## monoclinic Al1 In3 Sb2 Te6 [C2/m]
GGA-PBEsol results
mean atomic volume: 29.6 Å^3/atom

## rhombohedral Al1 As4 In4 Sb1 [R3m]
r²SCAN results
lowest zone-centre optic mode frequency (negative when imaginary): 32.33 cm-1

## cubic Ir2 Sc1 Zr1 [Fm-3m]
LDA results
lowest zone-centre optic mode frequency (negative when imaginary): 95.63 cm-1

## tetragonal Ir2 Ta1 V5 [P-4m2]
HSE results
remark: doubtful: it includes the strain energy of another functional's geometry
E_form: -0.60 eV/atom

## orthorhombic F7 Ga2 K1 [Cmmm]
MS-PBEl results
remark: doubtful: it includes the strain energy of another functional's geometry
E_form: -2.47 eV/atom

## IrRhCdAl [F-43m]
LDA+SOC results
second-order elastic constant C44: 92.41 GPa
Poisson's ratio (Voigt–Reuss–Hill average): 0.342
polycrystalline longitudinal sound velocity: 5.054 km/s
aggregate shear-wave velocity VS: 2.475 km/s
elastic Debye temperature θD: 340.4 K

## rhombohedral Ba2 Bi1 Nb1 O6 [R-3], +1% (0001) biaxial strain
r²SCAN results
(0001) out-of-plane strain: -0.931 %

## Mg2HgZn2Te5 [R3m]
RS-DDH results
computed E_gap: 1.50 eV

## tetragonal Cu1 N1 Sr1 [P42/mmc]
SCAN results
computed E_gap: 0.00 eV

## monoclinic Al1 O4 Sb1 [P21]
GGA-PBEsol results
remark: without LO-TO splitting
top zone-centre optical mode: 1013 cm-1

## hexagonal Ir1 Lu1 [P63/mmc], -1.2% axial strain in the [0001] direction
GGA-PBEsol results
mean atomic volume: 21.1 Å^3/atom
observed: unstrained Ir1 Lu1 (Pm-3m): volume 18.50 Å³/atom (diffraction)

## PbSnTe2 [R3m], -1.2% uniaxial strain along [1-100]
r²SCAN results
mean atomic volume: 35.2 Å^3/atom

## orthorhombic Nb1 Ru2 Ta2 W1 [Cmmm], at p = 15 GPa
r²SCAN results
computed E_gap: 0.00 eV

## orthorhombic B4 Ca2 N1 O1 Zn4 [Cmmm], lattice parameters set to Ca2Co4B4ON values
HSE results
average DOS within approximately ±0.4 eV of the Fermi level: 0.181 states/eV per atom

## tetragonal Ag1 Ca2 [I4/mcm]
vdW-DF3-opt1 results
average DOS within approximately ±0.2 eV of the Fermi level: 0.780 states/eV per atom

## SrBiAsO6 [P312], -2.4% biaxial strain in the (0001) plane
r²SCAN+D3(BJ) results
mean atomic volume: 13.7 Å^3/atom

## LaPtSn [P-6m2]
WC results
average DOS within approximately ±0.2 eV of the Fermi level: 0.559 states/eV per atom
average Fermi velocity: 4.197 10⁵ m/s

## tetragonal Al1 Au1 Ba2 O4 [P4/mmm]
r²SCAN results
remark: doubtful
harmonic mean of the directional hole effective masses: 1.432 m₀

## tetragonal Ag1 La1 Si1 [I-4m2]
GGA-PBEsol results
remark: without LO-TO splitting
top zone-centre optical mode: 375 cm-1

## monoclinic Ag2 As1 Cu4 P1 S8 [Pm]
MACE-MPA-0 (machine-learned potential) results
aggregate shear-wave velocity VS: 2.142 km/s
elastic Debye temperature θD: 265.9 K

## monoclinic Au2 Cl2 Cs1 I1 [P21/m]
vdW-DF-cx results
E_form: -0.88 eV/atom

## trigonal Hg1 Mg3 Mn2 Se6 [P3m1]
mTASK results
remark: not the ground state
net spin moment: 0.83 μB per atom

## hexagonal Sc2 Sn1 [P63/mmc]
r²SCAN results
product of resistivity and electron mean free path along the c direction: 6.856 10⁻¹⁶ Ω m²

## TaRuSi [Cmcm]
GGA-PBEsol results
remark: without LO-TO splitting
top zone-centre optical mode: 464 cm-1

## rhombohedral Lu2 Mg1 O6 Sn1 [R-3], lattice parameters set to MgLa2SnO6 values
HSE results
computed E_gap: 5.05 eV

## rhombohedral As2 Cs1 Cu3 K2 [R-3m], at p = 2 GPa
GGA-PBEsol results
mean atomic volume: 23.5 Å^3/atom

## tetragonal Co2 Cr1 In1 [I4/mmm]
r²SCAN results
average DOS within approximately ±0.4 eV of the Fermi level: 1.050 states/eV per atom
near-EF spin polarization: 16.67 %
highest spin magnetic moment among all atomic sites: 2.190 Bohr magnetons

## tetragonal Ga3 N4 Y1 [I-42m], lattice parameters set to InGa3N4 values
r²SCAN+D3(BJ) results
lowest zone-centre optic mode frequency (negative when imaginary): 171.0 cm-1
direction-averaged optical dielectric constant: 5.910
mean long-wavelength refractive index: 2.431
birefringence (ne − no): 0.011

## hexagonal C1 N4 Zr5 [P-6m2]
GGA-PBEsol results
average DOS within approximately ±0.2 eV of the Fermi level: 0.633 states/eV per atom
G_VRH: 87.86 GPa
Young's modulus E in the Hill approximation: 233.8 GPa
second-order elastic constant C11: 423.2 GPa
second-order elastic constant C12: 140.8 GPa
second-order elastic constant C13: 80.86 GPa

## orthorhombic Pd1 Te1 [Cmcm]
r²SCAN results
average DOS within approximately ±0.2 eV of the Fermi level: 0.413 states/eV per atom
average Fermi velocity: 5.772 10⁵ m/s
polarization-averaged intraband plasma energy: 4.557 eV
bulk resistivity × MFP, directional mean: 17.17 10⁻¹⁶ Ω m²

## monoclinic Ag1 Ge2 Pt7 [Cm]
optB86b-vdW results
computed E_gap: 0.00 eV

## tetragonal La2 O2 Zn1 [I4/mmm]
r²SCAN results
remark: doubtful
intrinsic resistivity at 300 K: 71.6 μΩ-cm